crystal; symmetry; system; functional; remark; result; observed
Pb₅S₂Se₃; I4/mmm; +3% isotropic strain within the (001) plane; PET-OMAD-S (machine-learned potential); -; "strain energy 18.83 meV atom⁻¹; average in-plane stress (tensile positive) 3.405 GPa"; -
SnTe; Cmc2₁; -; MACE-MPA-0 (machine-learned potential); doubtful: it includes the strain energy of another functional's geometry; heat of formation -0.3 eV/atom; SnTe (Fm-3m): formation enthalpy = -0.314 eV per atom (give or take 0.043, at 298 K, by mass spectrometry of the vapour)
ScCo2Pb; Fm-3m; -; SevenNet-l3i5 (machine-learned potential); -; heat of formation -0.2 eV/atom; -
SnZnCuTi; Pmmm; -; PET-OMAD-S (machine-learned potential); -; average volume per atom 16 Å³/atom; -
Cs2Ag2ThS4; C2/m; -; r2SCAN meta-GGA; -; average volume per atom 28 Å³/atom; -
CrTa₂; P4/nmm; -; GGA-PBEsol; -; "average DOS within approximately ±0.2 eV of the Fermi level 1.027 states/eV per atom; Voigt–Reuss–Hill shear modulus 47.81 GPa; polycrystalline Young's modulus (Hill) 133.7 GPa; single-crystal elastic constant C11 305.8 GPa; single-crystal elastic constant C12 184.7 GPa; single-crystal elastic constant C13 172.9 GPa"; -
Zr2SSeTe2; R3m; -; rVV10; -; "crystallographic density D_x 5.438 g cm⁻³; mean distance to the closest neighbouring atom 2.762 angstrom; a-axis length 3.810 angstrom; cell parameter along the c axis 39.98 angstrom; mean bond length between the Zr site and its 6 nearest neighbours 2.816 angstrom"; -
B4 MgS; -; -; r2SCAN meta-GGA; -; maximum zone-centre phonon frequency ω_max of the modelled cell 353.1 1/cm; -
ScSrBa₂; F4̄3m; -; HSE06 hybrid DFT; -; "average DOS within approximately ±0.2 eV of the Fermi level 1.242 states/eV per atom; mean magnitude of the group velocity on the Fermi surface 2.342 10⁵ m/s; Voigt–Reuss–Hill shear modulus 10.02 GPa; polycrystalline Young's modulus (Hill) 24.42 GPa; single-crystal elastic constant C11 21.83 GPa; single-crystal elastic constant C12 10.77 GPa"; -
Al₂NiCo; P4/mmm; -; r2SCAN meta-GGA; -; "average DOS within approximately ±0.2 eV of the Fermi level 0.526 states/eV per atom; mean magnitude of the group velocity on the Fermi surface 3.780 10⁵ m/s"; -
Ti₂HfSiO₈; Cmm2; -; GGA-PBEsol; -; conduction-band effective mass 1.26 m_e; -
AsCl₂Br; P1; pressurized to 6 GPa; DFT-LDA; -; lowest zone-center optical phonon frequency (negative if imaginary) 74.27 1/cm; -